DFT results

formula  space group  case  theory  remark  result  experiment
Sn<sub>2</sub>SiGe<sub>5</sub>  No. 8  +3% biaxial strain in the (001) plane, other dimensions held  GFN1-xTB (tight binding)  -  lowest ω<sub>opt</sub>(Γ) (< 0 if imaginary) 43.57 1/cm  -
MoRu<sub>3</sub>  No. 139  -  r²SCAN  -  V/N 14.0 Å³ per atom  -
GaAl4As2P3  I-4m2  -  PET-OMAD-S (machine-learned potential)  -  B<sub>0</sub> 76 GPa  -
Hf<sub>2</sub>ZrTi<sub>3</sub>N<sub>6</sub>  No. 12  -  r2SCAN+rVV10  -  V/N 10.6 Å³ per atom  -
Fr<sub>2</sub>AsOF<sub>5</sub>  No. 107  -  PBEsol  -  Hill shear modulus 5.68 GPa; polycrystalline Young's modulus (Hill) 15.29 GPa; elastic tensor component C<sub>11</sub> 24.08 GPa; elastic tensor component C<sub>12</sub> 12.82 GPa; elastic tensor component C<sub>13</sub> 13.01 GPa; elastic tensor component C<sub>33</sub> 24.18 GPa  -
AuCoO<sub>2</sub>  No. 194  -  PBEsol  doubtful: the gap is so narrow that the bands may be crossed or inverted  calculated lowest direct bandgap 0.560 eV  -
SrCuSF  No. 129  -  PBEsol  -  elastic tensor component C<sub>33</sub> 105.5 GPa; elastic tensor component C<sub>44</sub> 44.07 GPa; ν<sub>VRH</sub> 0.286; longitudinal acoustic velocity (polycrystalline average) 4.971 km s⁻¹; v<sub>t</sub> (polycrystal) 2.722 km s⁻¹; Debye temperature from elastic constants 356.3 K  -
SrGeF6  Fm-3m  -1.2% biaxial strain in the (111) plane  DD-r2SCANH+SOC  -  calculated lowest direct bandgap 13.48 eV  -
ScAlN2  Amm2  -  PBE0  -  V/N 9.9 Å³ per atom  -
Cr2Ir  Fd-3m  -  AM05  -  enthalpy of formation -0.11 eV atom⁻¹  -
Ta2VMo2  R-3m  -  PBEsol+DMFT  -  largest local d moment surviving at long times in the paramagnet 0.200 μB; maximum instantaneous local moment of a d shell 1.864 μB; mass enhancement m*/m 1.107  -
Mg2Hg2S3Se  R3m  -1% biaxial strain in the (11-20) plane  HSE06  without LO-TO splitting  maximum zone-center phonon frequency (no LO-TO splitting) 369 1/cm  -
Mo<sub>2</sub>SiGe<sub>3</sub>  No. 38  -  HSE06  -  calculated electronic band gap 0.00 eV  -
NaCuC<sub>2</sub>  No. 123  -2% biaxial strain in the (110) plane  LDA  -  calculated lowest direct bandgap 0.991 eV  -
Ag2ScGaSSe3  P1  -  r²SCAN  -  V/N 25.3 Å³ per atom  -
Si5Sn  I-4m2  -  WC  doubtful: the gap is so narrow that the bands may be inverted  harmonic mean of the directional hole effective masses 0.183 mₑ  -
Cs<sub>2</sub>H<sub>6</sub>GeO<sub>6</sub>  No. 148  -  PBEsol  -  elastic tensor component C<sub>33</sub> 18.36 GPa; elastic tensor component C<sub>44</sub> 5.05 GPa; ν<sub>VRH</sub> 0.387; longitudinal acoustic velocity (polycrystalline average) 2.610 km s⁻¹; v<sub>t</sub> (polycrystal) 1.122 km s⁻¹; Debye temperature from elastic constants 164.8 K  -
La<sub>3</sub>YSc<sub>4</sub>Sb<sub>4</sub>  No. 107  -  SevenNet-l3i5 (machine-learned potential)  -  v<sub>t</sub> (polycrystal) 2.011 km s⁻¹; Debye temperature from elastic constants 220.7 K  -
15R-SiC  R3m  -  MACE-MPA-0 (machine-learned potential)  -  V/N 10.6 Å³ per atom  SiC (P3m1): volume 10.34 Å³/atom (diffraction)
MgHg<sub>3</sub>S<sub>3</sub>Te  No. 31  -  PBEsol  doubtful: the gap is so narrow that the bands may be inverted  harmonic mean of the directional hole effective masses 0.116 mₑ  -
SrCaHf<sub>3</sub>O<sub>8</sub>  No. 8  -  vdW-DF-cx  -  electron effective mass m* 1.10 mₑ  -
IrPb  No. 194  -  PET-OMAD-S (machine-learned potential)  -  V/N 20.8 Å³ per atom  volume 19.21 Å³/atom (diffraction)
Ti<sub>6</sub>Ga<sub>2</sub>As  No. 189  -  HSE06  doubtful: it includes the strain energy of another functional's geometry  enthalpy of formation -0.62 eV atom⁻¹  -
Ca3BPO3  P63/mmc  -  SCAN+rVV10  doubtful  electron effective mass m* 0.90 mₑ  -